{"compound": "W-Cu compound WCu", "space_group": "P-1, #2", "method": "DFT (r2SCAN)", "volume [Å³/atom]": 13.9}
{"compound": "SrHOI", "space_group": "P63mc", "method": "optB88-vdW", "volume [Å³/atom]": 22.8}
{"compound": "B1 scandium monosulfide", "system": "uniaxial [110] strain of +3.6%", "method": "hybrid DFT (HSE06)", "volume [Å³/atom]": 17.6, "expt.": "unstrained ScS (Fm-3m): volume = 17.23 Å³/atom (diffraction)"}
{"compound": "stannite Cu2ZnSiTe4", "system": "pressurized to 1.5 GPa", "method": "DFT (r2SCAN)", "volume [Å³/atom]": 25.9}
{"compound": "ordered K0.5Rb1.5PtH2", "space_group": "P-4m2, #115", "system": "uniaxial [100] strain of -1.6%", "method": "AM05", "volume [Å³/atom]": 26.3}
{"compound": "MgLa2Ag", "space_group": "Fm-3m", "method": "OFR2", "volume [Å³/atom]": 28.6}
{"compound": "calcium zinc phosphide (Ca3Zn2P4)", "space_group": "C2/m, #12", "method": "PET-MAD-S 1.6 (machine-learned potential)", "volume [Å³/atom]": 20.3}
{"compound": "copper zinc hafnium sulfide (Cu2ZnHfS4)", "space_group": "I-42m, #121", "system": "under biaxial strain of -0.8% in the (001) plane", "method": "PET-MAD-S 1.6+D3(BJ) (machine-learned potential)", "volume [Å³/atom]": 19.3}
{"compound": "NbIrCo", "space_group": "P63/mmc", "system": "+3.6% uniaxial strain along [11-20]", "method": "hybrid DFT (HSE06)", "volume [Å³/atom]": 13.8}
{"compound": "lutetium yttrium oxide (LuYO3)", "space_group": "P2_1/m, #11", "method": "DFT (r2SCAN)", "volume [Å³/atom]": 16.1}
{"compound": "orthorhombic iron ditelluride", "system": "pressurized to 3 GPa", "method": "PET-OMAD-S (machine-learned potential)", "volume [Å³/atom]": 20.1, "expt.": "FeTe2 (Pnnm) at ambient pressure: volume = 21.44 Å³/atom (diffraction)"}
{"compound": "aluminum antimonate", "space_group": "P2_1, #4", "method": "DFT (r2SCAN)", "volume [Å³/atom]": 19.2}
{"compound": "Li-Ti-Pd-Ga compound LiTiPdGa", "space_group": "F-43m, #216", "method": "BEEF-vdW", "volume [Å³/atom]": 14.6}
{"compound": "Ta-Zn-Al compound Ta2ZnAl", "space_group": "Amm2, #38", "system": "under biaxial strain of +2% in the (001) plane", "method": "PET-MAD-S 1.6 (machine-learned potential)", "volume [Å³/atom]": 16.5}
{"compound": "cadmoselite (cadmium selenide)", "method": "TPSS", "volume [Å³/atom]": 29.8, "expt.": "volume = 28.05 Å³/atom (diffraction)"}
{"compound": "Rb-Mg-Bi compound RbMgBi", "space_group": "P4/nmm, #129", "system": "under biaxial strain of -1.5% in the (110) plane", "method": "PET-OMat-S (machine-learned potential)", "volume [Å³/atom]": 36.4}
{"compound": "Pd3SeS5", "space_group": "P3m1, #156", "method": "rVV10", "volume [Å³/atom]": 18.7}
{"compound": "ordered Mg0.5Zn0.5S0.75Te0.25", "space_group": "P3m1, #156", "system": "pressurized to 2 GPa", "method": "DFT (r2SCAN)", "volume [Å³/atom]": 22.7}
{"compound": "yttrium scandate", "space_group": "R3c, #161", "method": "DFT-PBEsol", "volume [Å³/atom]": 12.7}
{"compound": "Ca-Ag-Zn compound Ca3Ag2Zn", "space_group": "P2/m, #10", "method": "r2SCAN+D3(BJ)", "volume [Å³/atom]": 24.1}
{"compound": "Fr2SnCl4", "space_group": "I4/mmm", "method": "DFT-PBEsol", "volume [Å³/atom]": 37.6}
{"compound": "CuIn3N2S2", "space_group": "P-4m2, #115", "method": "rev-vdW-DF2", "volume [Å³/atom]": 18.4}
{"compound": "V-Rh compound VRh3", "space_group": "Pm-3m, #221", "method": "SG4", "volume [Å³/atom]": 13.3, "expt.": "volume = 13.55 Å³/atom (diffraction)"}
{"compound": "ordered In0.75Al0.25P", "space_group": "I-42m, #121", "method": "DFT (LDA)", "volume [Å³/atom]": 23.5}
{"compound": "CaH4S2Br2", "space_group": "C2/m, #12", "method": "vdW-DF-cx", "volume [Å³/atom]": 20.3}
{"compound": "Mg6S5Se", "space_group": "C2/m, #12", "method": "PET-OMAD-S (machine-learned potential)", "volume [Å³/atom]": 17.9}
{"compound": "Hf-Ti-Al compound Hf2Ti2Al3", "space_group": "P6/mmm, #191", "method": "HISS", "volume [Å³/atom]": 17.8}
{"compound": "Ta-Mo compound Ta3Mo5", "space_group": "Im-3m, #229", "method": "DFT (r2SCAN)", "volume [Å³/atom]": 16.4}
{"compound": "ordered Ge0.5Si2Sn0.5C2", "space_group": "I-4, #82", "system": "uniaxial [001] strain of +0.75%", "method": "DFT (r2SCAN)", "volume [Å³/atom]": 13.2}
{"compound": "potassium indium oxide (KInO2)", "space_group": "P6_3/mmc, #194", "system": "under biaxial strain of +2% in the (11-20) plane", "method": "DFT-PBEsol", "volume [Å³/atom]": 14.8}
{"compound": "ordered HfGeSe0.5S0.5", "space_group": "P4mm, #99", "method": "hybrid DFT (HSE06)", "volume [Å³/atom]": 18.0}
{"compound": "Ti-Pt-Au-Cu compound TiPtAuCu", "space_group": "I-4m2, #119", "method": "DFT-PBEsol", "volume [Å³/atom]": 14.5}